At the r2SCAN level, lithium metagermanate (Li₂GeO₃) (space group Cmc2₁, no. 36) shows a lattice contribution to the thermal conductivity along a at room temperature (Boltzmann transport, r2SCAN functional) of 9.83 W/mK, a lattice thermal conductivity along the b axis at room temperature (BTE, r2SCAN) of 12.01 W/mK, a r2SCAN BTE lattice thermal conductivity along c at room temperature of 17.14 W/mK, a Λ_50 at room temperature (phonon BTE, r2SCAN) of 49.8 nm, a κ_L (avg., isotopically pure, 300 K, r2SCAN-BTE) of 13.33 W/mK and a τ_4ph⁻¹/τ_tot⁻¹ for heat-carrying modes (r2SCAN-BTE, T = 300 K) of 6.1 %. At the r2SCAN level, Mg₂TaN₃ (space group Cmc2₁, no. 36) shows a lattice contribution to the thermal conductivity along a at room temperature (Boltzmann transport, r2SCAN functional) of 31.37 W/mK, a lattice thermal conductivity along the b axis at room temperature (BTE, r2SCAN) of 32.29 W/mK, a r2SCAN BTE lattice thermal conductivity along c at room temperature of 37.59 W/mK, a Λ_50 at room temperature (phonon BTE, r2SCAN) of 185.1 nm, a κ_L (avg., isotopically pure, 300 K, r2SCAN-BTE) of 34.48 W/mK and a τ_4ph⁻¹/τ_tot⁻¹ for heat-carrying modes (r2SCAN-BTE, T = 300 K) of 2.2 %. At the r2SCAN level, PbBAsO₅ (space group P3₁, no. 144) shows a lattice contribution to the thermal conductivity along a at room temperature (Boltzmann transport, r2SCAN functional) of 0.70 W/mK, a lattice thermal conductivity along the b axis at room temperature (BTE, r2SCAN) of 0.70 W/mK, a r2SCAN BTE lattice thermal conductivity along c at room temperature of 2.20 W/mK, a Λ_50 at room temperature (phonon BTE, r2SCAN) of 2.3 nm, a κ_L (avg., isotopically pure, 300 K, r2SCAN-BTE) of 1.22 W/mK and a τ_4ph⁻¹/τ_tot⁻¹ for heat-carrying modes (r2SCAN-BTE, T = 300 K) of 20.1 %. According to r2SCAN, Cu2InAlS4 (space group I-4) has a lattice contribution to the thermal conductivity along a at room temperature (Boltzmann transport, r2SCAN functional) of 6.47 W/mK, a lattice thermal conductivity along the b axis at room temperature (BTE, r2SCAN) of 6.47 W/mK, a r2SCAN BTE lattice thermal conductivity along c at room temperature of 5.92 W/mK, a Λ_50 at room temperature (phonon BTE, r2SCAN) of 169.1 nm, a κ_L (avg., isotopically pure, 300 K, r2SCAN-BTE) of 6.31 W/mK and a τ_4ph⁻¹/τ_tot⁻¹ for heat-carrying modes (r2SCAN-BTE, T = 300 K) of 15.7 %. At the r2SCAN level, MgBeSi2P4 (space group I-4) shows a lattice contribution to the thermal conductivity along a at room temperature (Boltzmann transport, r2SCAN functional) of 36.34 W/mK, a lattice thermal conductivity along the b axis at room temperature (BTE, r2SCAN) of 36.34 W/mK, a r2SCAN BTE lattice thermal conductivity along c at room temperature of 35.98 W/mK, a Λ_50 at room temperature (phonon BTE, r2SCAN) of 200.1 nm, a κ_L (avg., isotopically pure, 300 K, r2SCAN-BTE) of 37.23 W/mK and a τ_4ph⁻¹/τ_tot⁻¹ for heat-carrying modes (r2SCAN-BTE, T = 300 K) of 6.4 %. According to r2SCAN, MnCr2S4 (space group C2/m) (remark: without scattering by spins) has a lattice contribution to the thermal conductivity along a at room temperature (Boltzmann transport, r2SCAN functional) of 4.08 W/mK, a lattice thermal conductivity along the b axis at room temperature (BTE, r2SCAN) of 8.65 W/mK, a r2SCAN BTE lattice thermal conductivity along c at room temperature of 5.37 W/mK, a κ_L (avg., isotopically pure, 300 K, r2SCAN-BTE) of 5.88 W/mK and a phonon thermal conductivity κ_ph in the direction where it is highest, from the Boltzmann equation with r2SCAN at room temperature of 8.65 W/mK. According to r2SCAN, aluminum orthotantalate (AlTaO₄) (space group Pbcn, no. 60) has a lattice contribution to the thermal conductivity along a at room temperature (Boltzmann transport, r2SCAN functional) of 13.99 W/mK, a lattice thermal conductivity along the b axis at room temperature (BTE, r2SCAN) of 6.96 W/mK, a r2SCAN BTE lattice thermal conductivity along c at room temperature of 12.56 W/mK, a Λ_50 at room temperature (phonon BTE, r2SCAN) of 47.4 nm, a κ_L (avg., isotopically pure, 300 K, r2SCAN-BTE) of 11.22 W/mK and a τ_4ph⁻¹/τ_tot⁻¹ for heat-carrying modes (r2SCAN-BTE, T = 300 K) of 4.8 %. Measurements on AlTaO4 (C2/m) find a thermal conductivity of 3.9 W/(m K) (polycrystal, 94.5% dense, 298 K, laser flash with DSC heat capacity). At the r2SCAN level, MgAl2SiN4 (space group I-42m) shows a lattice contribution to the thermal conductivity along a at room temperature (Boltzmann transport, r2SCAN functional) of 125.55 W/mK, a lattice thermal conductivity along the b axis at room temperature (BTE, r2SCAN) of 125.55 W/mK, a r2SCAN BTE lattice thermal conductivity along c at room temperature of 118.72 W/mK, a Λ_50 at room temperature (phonon BTE, r2SCAN) of 169.0 nm, a κ_L (avg., isotopically pure, 300 K, r2SCAN-BTE) of 131.37 W/mK and a τ_4ph⁻¹/τ_tot⁻¹ for heat-carrying modes (r2SCAN-BTE, T = 300 K) of 1.8 %. According to r2SCAN, ordered AgGa₀.₅Al₀.₅O₂ (space group P3̄m1, no. 164) has a lattice contribution to the thermal conductivity along a at room temperature (Boltzmann transport, r2SCAN functional) of 28.24 W/mK, a lattice thermal conductivity along the b axis at room temperature (BTE, r2SCAN) of 28.24 W/mK, a r2SCAN BTE lattice thermal conductivity along c at room temperature of 26.30 W/mK, a Λ_50 at room temperature (phonon BTE, r2SCAN) of 41.8 nm, a κ_L (avg., isotopically pure, 300 K, r2SCAN-BTE) of 28.07 W/mK and a τ_4ph⁻¹/τ_tot⁻¹ for heat-carrying modes (r2SCAN-BTE, T = 300 K) of 11.9 %. According to r2SCAN, ZnHfN2 (space group P3m1) has a lattice contribution to the thermal conductivity along a at room temperature (Boltzmann transport, r2SCAN functional) of 9.47 W/mK, a lattice thermal conductivity along the b axis at room temperature (BTE, r2SCAN) of 9.47 W/mK, a r2SCAN BTE lattice thermal conductivity along c at room temperature of 7.00 W/mK, a Λ_50 at room temperature (phonon BTE, r2SCAN) of 33.3 nm, a κ_L (avg., isotopically pure, 300 K, r2SCAN-BTE) of 8.75 W/mK and a τ_4ph⁻¹/τ_tot⁻¹ for heat-carrying modes (r2SCAN-BTE, T = 300 K) of 9.0 %. According to r2SCAN+rVV10, Ga₂SnTe (space group I4̄2d, no. 122) has a lattice contribution to the thermal conductivity along a at room temperature (Boltzmann transport, r2SCAN functional) of 9.73 W/mK, a lattice thermal conductivity along the b axis at room temperature (BTE, r2SCAN) of 9.73 W/mK, a r2SCAN BTE lattice thermal conductivity along c at room temperature of 8.45 W/mK, a Λ_50 at room temperature (phonon BTE, r2SCAN) of 147.3 nm, a κ_L (avg., isotopically pure, 300 K, r2SCAN-BTE) of 9.47 W/mK and a τ_4ph⁻¹/τ_tot⁻¹ for heat-carrying modes (r2SCAN-BTE, T = 300 K) of 13.4 %. According to r2SCAN+rVV10, CsNdZnTe₃ (space group Cmcm, no. 63) has a lattice contribution to the thermal conductivity along a at room temperature (Boltzmann transport, r2SCAN functional) of 1.52 W/mK, a lattice thermal conductivity along the b axis at room temperature (BTE, r2SCAN) of 0.40 W/mK, a r2SCAN BTE lattice thermal conductivity along c at room temperature of 0.88 W/mK, a Λ_50 at room temperature (phonon BTE, r2SCAN) of 12.5 nm, a κ_L (avg., isotopically pure, 300 K, r2SCAN-BTE) of 0.94 W/mK and a τ_4ph⁻¹/τ_tot⁻¹ for heat-carrying modes (r2SCAN-BTE, T = 300 K) of 11.7 %. At the r2SCAN+rVV10 level, KInTe₂ (space group I4/mcm, no. 140) shows a lattice contribution to the thermal conductivity along a at room temperature (Boltzmann transport, r2SCAN functional) of 1.10 W/mK, a lattice thermal conductivity along the b axis at room temperature (BTE, r2SCAN) of 1.10 W/mK, a r2SCAN BTE lattice thermal conductivity along c at room temperature of 3.10 W/mK, a Λ_50 at room temperature (phonon BTE, r2SCAN) of 22.5 nm, a κ_L (avg., isotopically pure, 300 K, r2SCAN-BTE) of 1.78 W/mK and a τ_4ph⁻¹/τ_tot⁻¹ for heat-carrying modes (r2SCAN-BTE, T = 300 K) of 13.0 %. At the r2SCAN level, CuIn₃Sb₂Te₂ (space group P4̄m2, no. 115) (remark: without scattering by electrons) shows a lattice contribution to the thermal conductivity along a at room temperature (Boltzmann transport, r2SCAN functional) of 7.39 W/mK, a lattice thermal conductivity along the b axis at room temperature (BTE, r2SCAN) of 7.39 W/mK, a r2SCAN BTE lattice thermal conductivity along c at room temperature of 5.59 W/mK, a κ_L (avg., isotopically pure, 300 K, r2SCAN-BTE) of 6.84 W/mK and a phonon thermal conductivity κ_ph in the direction where it is highest, from the Boltzmann equation with r2SCAN at room temperature of 7.39 W/mK. According to r2SCAN+rVV10, CuBe₂GaTe₄ (space group I4̄2m, no. 121) has a lattice contribution to the thermal conductivity along a at room temperature (Boltzmann transport, r2SCAN functional) of 22.59 W/mK, a lattice thermal conductivity along the b axis at room temperature (BTE, r2SCAN) of 22.59 W/mK, a r2SCAN BTE lattice thermal conductivity along c at room temperature of 18.94 W/mK, a Λ_50 at room temperature (phonon BTE, r2SCAN) of 161.6 nm, a κ_L (avg., isotopically pure, 300 K, r2SCAN-BTE) of 22.73 W/mK and a r2SCAN+rVV10 four-phonon scattering fraction for heat-carrying modes at room temperature of 11.2 %. At the r2SCAN+rVV10 level, digallium pentatelluride (Ga₂Te₅) (space group I4/m, no. 87) shows a lattice contribution to the thermal conductivity along a at room temperature (Boltzmann transport, r2SCAN functional) of 2.54 W/mK, a lattice thermal conductivity along the b axis at room temperature (BTE, r2SCAN) of 2.54 W/mK, a r2SCAN BTE lattice thermal conductivity along c at room temperature of 4.28 W/mK, a Λ_50 at room temperature (phonon BTE, r2SCAN) of 55.5 nm, a κ_L (avg., isotopically pure, 300 K, r2SCAN-BTE) of 3.18 W/mK and a τ_4ph⁻¹/τ_tot⁻¹ for heat-carrying modes (r2SCAN-BTE, T = 300 K) of 7.3 %. According to r2SCAN, SrInON (space group Pca21) has a lattice contribution to the thermal conductivity along a at room temperature (Boltzmann transport, r2SCAN functional) of 5.88 W/mK, a lattice thermal conductivity along the b axis at room temperature (BTE, r2SCAN) of 4.51 W/mK, a r2SCAN BTE lattice thermal conductivity along c at room temperature of 8.93 W/mK, a Λ_50 at room temperature (phonon BTE, r2SCAN) of 12.6 nm, a κ_L (avg., isotopically pure, 300 K, r2SCAN-BTE) of 6.48 W/mK and a τ_4ph⁻¹/τ_tot⁻¹ for heat-carrying modes (r2SCAN-BTE, T = 300 K) of 5.5 %. At the r2SCAN+rVV10 level, Ca₃(BO₃)P (space group P6₃/mmc, no. 194) shows a lattice contribution to the thermal conductivity along a at room temperature (Boltzmann transport, r2SCAN functional) of 3.63 W/mK, a lattice thermal conductivity along the b axis at room temperature (BTE, r2SCAN) of 3.63 W/mK, a r2SCAN BTE lattice thermal conductivity along c at room temperature of 4.14 W/mK, a Λ_50 at room temperature (phonon BTE, r2SCAN) of 15.1 nm, a κ_L (avg., isotopically pure, 300 K, r2SCAN-BTE) of 3.87 W/mK and a τ_4ph⁻¹/τ_tot⁻¹ for heat-carrying modes (r2SCAN-BTE, T = 300 K) of 10.1 %. At the r2SCAN+rVV10 level, Bi₂GeO₅ (space group Cmc2₁, no. 36) shows a lattice contribution to the thermal conductivity along a at room temperature (Boltzmann transport, r2SCAN functional) of 1.29 W/mK, a lattice thermal conductivity along the b axis at room temperature (BTE, r2SCAN) of 1.80 W/mK, a r2SCAN BTE lattice thermal conductivity along c at room temperature of 2.28 W/mK, a Λ_50 at room temperature (phonon BTE, r2SCAN) of 9.7 nm, a κ_L (avg., isotopically pure, 300 K, r2SCAN-BTE) of 1.79 W/mK and a τ_4ph⁻¹/τ_tot⁻¹ for heat-carrying modes (r2SCAN-BTE, T = 300 K) of 17.7 %. According to r2SCAN, LiNbO3-type lithium metatantalate has a lattice contribution to the thermal conductivity along a at room temperature (Boltzmann transport, r2SCAN functional) of 5.95 W/mK, a lattice thermal conductivity along the b axis at room temperature (BTE, r2SCAN) of 5.95 W/mK, a r2SCAN BTE lattice thermal conductivity along c at room temperature of 8.29 W/mK, a Λ_50 at room temperature (phonon BTE, r2SCAN) of 20.1 nm, a κ_L (avg., isotopically pure, 300 K, r2SCAN-BTE) of 6.75 W/mK and a τ_4ph⁻¹/τ_tot⁻¹ for heat-carrying modes (r2SCAN-BTE, T = 300 K) of 7.1 %. Measurements on LiTaO3 (R3c) find a thermal conductivity of 4.4 W/(m K) (trigonal) and a thermal conductivity of 4.2 W/(m K) (single crystal). At the r2SCAN+rVV10 level, orthorhombic indium(II) sulfide shows a lattice contribution to the thermal conductivity along a at room temperature (Boltzmann transport, r2SCAN functional) of 3.57 W/mK, a lattice thermal conductivity along the b axis at room temperature (BTE, r2SCAN) of 5.82 W/mK, a r2SCAN BTE lattice thermal conductivity along c at room temperature of 8.41 W/mK, a Λ_50 at room temperature (phonon BTE, r2SCAN) of 90.0 nm, a κ_L (avg., isotopically pure, 300 K, r2SCAN-BTE) of 5.95 W/mK and a τ_4ph⁻¹/τ_tot⁻¹ for heat-carrying modes (r2SCAN-BTE, T = 300 K) of 6.4 %. At the r2SCAN+rVV10 level, rock-salt magnesium selenide shows a lattice contribution to the thermal conductivity along a at room temperature (Boltzmann transport, r2SCAN functional) of 12.15 W/mK, a lattice thermal conductivity along the b axis at room temperature (BTE, r2SCAN) of 12.15 W/mK, a r2SCAN BTE lattice thermal conductivity along c at room temperature of 12.15 W/mK, a Λ_50 at room temperature (phonon BTE, r2SCAN) of 105.4 nm, a κ_L (avg., isotopically pure, 300 K, r2SCAN-BTE) of 12.58 W/mK and a τ_4ph⁻¹/τ_tot⁻¹ for heat-carrying modes (r2SCAN-BTE, T = 300 K) of 19.4 %. According to r2SCAN, BaSiP₂ (space group C2/c, no. 15) has a lattice contribution to the thermal conductivity along a at room temperature (Boltzmann transport, r2SCAN functional) of 1.22 W/mK, a lattice thermal conductivity along the b axis at room temperature (BTE, r2SCAN) of 1.15 W/mK, a r2SCAN BTE lattice thermal conductivity along c at room temperature of 0.60 W/mK, a Λ_50 at room temperature (phonon BTE, r2SCAN) of 5.0 nm, a κ_L (avg., isotopically pure, 300 K, r2SCAN-BTE) of 0.99 W/mK and a τ_4ph⁻¹/τ_tot⁻¹ for heat-carrying modes (r2SCAN-BTE, T = 300 K) of 16.4 %. At the r2SCAN level, ordered CuIn₀.₅Ga₀.₅Se₂ (space group I4̄2m, no. 121) shows a lattice contribution to the thermal conductivity along a at room temperature (Boltzmann transport, r2SCAN functional) of 7.16 W/mK, a lattice thermal conductivity along the b axis at room temperature (BTE, r2SCAN) of 7.16 W/mK, a r2SCAN BTE lattice thermal conductivity along c at room temperature of 6.33 W/mK, a Λ_50 at room temperature (phonon BTE, r2SCAN) of 208.8 nm, a κ_L (avg., isotopically pure, 300 K, r2SCAN-BTE) of 6.93 W/mK and a τ_4ph⁻¹/τ_tot⁻¹ for heat-carrying modes (r2SCAN-BTE, T = 300 K) of 14.9 %.